Simulation summary

Crystal; Symmetry; System; measured; Method; Remark; Result
PbZnAg2Te4; I-42m; -; -; PET-MAD-S 1.6 (machine-learned potential); -; B0 42 GPa
AgBaNaGeSe4; I-4; -; -; DFT (PBEsol); -; reciprocal of the direction-averaged inverse hole effective mass 1.904 m_0
Ag2SrSiSe4; I-42m; -; -; hybrid DFT (HSE06); -; calculated E_gap 0.9 eV
TaCo2B4; Immm; -; -; DFT (PBEsol); -; θD from elastic constants 750.7 K
Rb4SSe; P4/mmm; ε_biax = -0.5% in the (001) plane; -; HSE03+SOC; -; lowest optical-branch frequency at the BZ center (negative for an imaginary mode) 46.22 cm^-1
Rh2Ru4MoTa; P4/mmm; -; -; DFT (r2SCAN); -; formation energy -0.2 eV/atom
Co2NbW6Ta3; Immm; -; -; DFT (PBEsol); -; calculated E_gap 0.0 eV
ZrW5N6; P-3m1; -; -; WC; -; density of states within about 0.4 eV of the Fermi energy 0.559 states/eV per atom
antiperovskite Rb3AuO; Pm-3m; -; volume = 33.29 Å³/atom (diffraction); DFT-LDA; -; volume 30 Å3/atom
Hg5Se3Te2; R3m; lattice parameters set to Cd5Se3Te2 values; -; DFT (r2SCAN); -; "average nearest-neighbor distance 2.692 Å; Hg-site bond length averaged over the 4 nearest neighbours 2.732 Å"
Ta2Cs2TeSSe4; P1; -; -; hybrid DFT (HSE06); -; volume 33 Å3/atom
Ge2Sn3S7Se3; P3m1; -; -; TASK; -; calculated E_gap 0.7 eV
chalcopyrite AlGaP2; -; -; -; hybrid DFT (HSE06); doubtful: it includes the strain energy of another functional's geometry; relative energy E_rel (reference: P-4m2 structure) 0.23 meV per atom
Zn2Mg3Se5; C2/m; -; -; DFT (PBEsol); -; "reciprocal of the direction-averaged inverse hole effective mass 0.401 m_0; modulus of rigidity (Hill average) 43.16 GPa; E_Hill 107.5 GPa; Poisson's ratio (Hill) 0.246; longitudinal sound velocity vl (polycrystalline) 5.011 km s⁻¹"
CdSnSeO6; P312; -; -; DFT-LDA; -; formation energy -1.2 eV/atom
MgPb3Se2Te2; R3m; ε_biax = +2% in the (10-10) plane; -; GFN1-xTB (tight binding); without LO-TO splitting; highest optical phonon frequency at Γ 234 cm^-1
TlAsF6; R-3; ε_biax = +1.5% in the (11-20) plane; -; BEEF-vdW; -; volume 18 Å3/atom
SnAuSb2; Cmmm; at a pressure of 0.5 GPa; -; rev-vdW-DF2; without LO-TO splitting; highest optical phonon frequency at Γ 134 cm^-1
Ac4N2Se3; C2/m; -; -; AM05; -; calculated smallest valence-to-conduction band gap at the same k-point 1.323 eV
In2S; Cmcm; ε_biax = -3% in the (001) plane; -; r2SCAN+D4+SOC; doubtful; E_strain 20.86 meV per atom
BaTe; Pm-3m; -1.5% biaxial strain in the (001) plane, other dimensions held; -; hybrid DFT (HSE06); -; calculated E_gap 1.4 eV
AlCuSTe; Cc; ε_biax = +1% in the (001) plane; -; evGW@r2SCAN; -; calculated E_gap 2.2 eV
Al3CuSc3Si2; P-62m; -; -; MACE-MPA-0 (machine-learned potential); -; lowest optical-branch frequency at the BZ center (negative for an imaginary mode) 135.3 cm^-1
CsGaSe2; C2/c; -; -; DFT (r2SCAN); -; static εr 8